Computed values

## NiSi₂ (Fm-3m)
DFT (PBEsol) results
density of states at the Fermi level: 0.291 states/eV per atom
average Fermi velocity: 6.610 10⁵ m/s

## Ag₂PdO₂ (Immm)
DFT (r2SCAN) results
lattice parameter a: 3.014 Å
unit cell dimension b: 4.556 Å
c: 9.935 Å
experiment: a = 3.008, b = 4.555, c = 9.898 Å (diffraction, on the paper's own axes)

## Ba2AlSb (Amm2), (010) surface, 7.9 Å film
DFT (PBE) results
mean distance to the closest neighbouring atom: 3.170 Å
vertical distance between the film's topmost and bottommost nuclei: 5.096 Å
shortest interatomic distance: 2.798 Å

## Ga5AlP3As3 (P1), Si substituting for As (next to 4 Ga), 1 in 9
DFT (PBEsol) results
lattice parameter a: 3.925 Å
unit cell dimension b: 7.858 Å
c: 8.774 Å
doped-site bond distance d_avg, averaged over the 4 nearest neighbours: 2.368 Å
ΔV/V (per-atom volumes): -0.212 %

## VOF (Pmmn), sheet, 1 layer
SevenNet-l3i5+D3(BJ) (machine-learned potential) results
cleavage energy: 0.6 J m⁻²

## tetragonal ZrO₂, zirconium-site scandium, substituted fraction x = 1/8
DFT (PBE) results
substitution energy E_sub: 2.7 eV

## dhcp Al(0001) surface, 7.0 Å thick layer
MACE-MPA-0 (machine-learned potential) results
surface formation energy: 0.7 J m⁻²
experiment: Al (phase not stated): mean surface energy = 1.08 J/m² (at melting point)

## TaNbAsP (Imm2), (010) surface, 5.1 Å film
optB88-vdW results
remark: doubtful: it includes the strain energy of another functional's geometry
surface formation energy: 2.7 J m⁻²

## SrMg2CO, (11-20) film, about 8 Å thick (on the ordered crystal's own axes), with Ca for the outermost Sr
hybrid DFT (HSE06) results
remark: doubtful: the step to a band edge, which was taken from another method's bands, may not hold here
computed energy gap: 0.1 eV

## NbMoAlC (P-6m2), aluminum-site cadmium (next to 6 Al and 6 Nb), x_Cd = 25%
AM05 results
electronic density of states near the Fermi level (within about 0.4 eV): 0.537 states/eV per atom

## TiSi₃C₄(11-20) surface (P3m1), 7.8 Å thick layer
DFT (r2SCAN) results
computed energy gap: 1.0 eV

## Co2GeSi (P21)
DFT (PBE) results
lattice parameter a: 4.528 Å
unit cell dimension b: 4.530 Å
c: 4.544 Å
D_calc: 7.787 g/cm^3
mean distance to the closest neighbouring atom: 2.339 Å
β (conventional cell): 90.62 degrees

## SnGeSi₄O₁₂ (C2)
DFT (PBEsol) results
remark: doubtful
hole effective mass (harmonic mean over directions): 3.211 m₀

## AuGaGeSe₄ (I-4)
DFT (PBE) results
enthalpy of formation: -0.3 eV/atom

## In₃P₂As (P3m1)
HSE06+D3(BJ) results
computed energy gap: 0.7 eV

## ordered Cd₀.₅Zn₀.₅O(010) surface (Pmn2₁), 12.2 Å thick layer
DFT (r2SCAN) results
work function Φ: 5.5 eV

## Co₃NiSi₄ (R3), neutral vacant nickel site, supercell size: 32 atoms
DFT (PBE) results
electronic density of states near the Fermi level (within about 0.4 eV): 0.349 states/eV per atom

## rhombohedral Al4C3 (R-3m), neutral C-on-Al antisite (4-fold site), under -1.5% of biaxial strain in the (0001) plane, 28-atom cell
hybrid DFT (HSE06) results
computed energy separation between the highest filled and lowest empty states: 0.304 eV
maximum local spin moment: 0.305 μB

## Ti₂IrNiSi₂ (Pmn2₁)
DFT-LDA results
electronic density of states near the Fermi level (within about 0.4 eV): 0.660 states/eV per atom

## RuCoNi(100) surface (P2₁/m), 8.7 Å thick layer
DFT (PBE) results
remark: doubtful: it includes the strain energy of another functional's geometry
surface formation energy: 2.6 J m⁻²

## Mo2S3Se (C2/m), sheet, 3 layers
LDA (VWN) results
computed minimum direct energy gap: 1.479 eV

## NaNCO (R3m), sodium-site mercury, substituted fraction x = 1/8
PW91 results
computed maximum gap around the Fermi energy: 2.075 eV
computed energy separation between the highest filled and lowest empty states: 0.000 eV

## K₂PdO₂(010) surface (Immm), 7.9 Å thick layer
DFT (r2SCAN) results
remark: doubtful: it includes the strain energy of another functional's geometry
surface formation energy: 0.7 J m⁻²

## fluorite-type PtSn₂(111) surface (Fm-3m), 15.1 Å thick layer
DFT (PBE) results
work function Φ: 4.0 eV